Computed values

At the r2SCAN level, SnSc<sub>2</sub>Se<sub>2</sub>Te<sub>2</sub> [#5] (Imm2 order) shows a V/N of 28.4 Å³ per atom.

At the r2SCAN level, KCN [Cc] (at 0.5 GPa) shows a V/N of 22.0 Å³ per atom.

At the r2SCAN level, Mn<sub>6</sub>C [#162] shows a V/N of 9.9 Å³ per atom.

According to HSE06, AgHoO<sub>2</sub> [#166] (remark: not the ground state) has a V/N of 14.4 Å³ per atom.

According to PET-OMat-S (machine-learned potential), Li3CrH6 [C2/m] has a V/N of 8.3 Å³ per atom.

At the r2SCAN level, CrRuIr<sub>2</sub> [#123] (remark: doubtful) shows a V/N of 13.8 Å³ per atom.

According to PBEsol, KTlO [#12] has a V/N of 23.0 Å³ per atom. Experimentally, KTlO (C2/m) has a volume of 23.41 Å³/atom (diffraction).

According to PET-OMat-S (machine-learned potential), Fe12Co3Ni [Pm-3m] has a V/N of 11.5 Å³ per atom.